DFT results

Calculations on Bi₂O₆Sr (P3̄1m) (P = 12 GPa) with PBE0 yield a calculated E_gap of 3.70 eV. In experiments on Bi2O6Sr (P-31m) at ambient pressure, the optical gap is 1.93 eV (diffuse reflectance).

Calculations on Ba3AlO4F (I4/mcm) with HSE06 hybrid DFT yield a calculated E_gap of 5.48 eV.

With SCAN+rVV10, we obtain for BaMgTe₂ (P4/mmm) a calculated E_gap of 0.21 eV.

With evGW0@PBEsol, we obtain for half-Heusler IrNbSn a calculated E_gap of 1.00 eV.

Calculations on CdHg3Te4 (I-42m) (at 2 GPa) with HSE06 hybrid DFT yield a calculated E_gap of 0.43 eV.

Calculations on SSb₂Y₃ (P3̄m1) with HISS yield a calculated E_gap of 0.00 eV.

Calculations on Co₂Ge₂Ni (R3m) (uniaxial strain ∥ [112̄0]: +0.8%) with HSE06 hybrid DFT yield a calculated E_gap of 0.00 eV.

With SCAN0, we obtain for ordered In₀.₂₅Ga₀.₇₅N (P4̄m2) (uniaxial strain ∥ [100]: +0.75%) a calculated E_gap of 2.89 eV. Experimentally, In0.25Ga0.75N (alloy, wurtzite, P63mc) has a band gap of 2.71 eV (film, spectroscopic ellipsometry).

Calculations on Sc4La3BiO12 (P1) (+2% biaxial strain in the (001) plane) with HSE06 hybrid DFT yield a calculated E_gap of 4.74 eV.

With PBEsol+D3, we obtain for GaBP2 (P-4m2) (+0.8% uniaxial strain along [100]) a calculated E_gap of 0.34 eV.

With rev-vdW-DF2, we obtain for PdS₃Si (C2/m) a calculated E_gap of 1.10 eV.

With TASK, we obtain for ordered CdSe₀.₅S₀.₅ (P4̄m2) a calculated E_gap of 2.18 eV.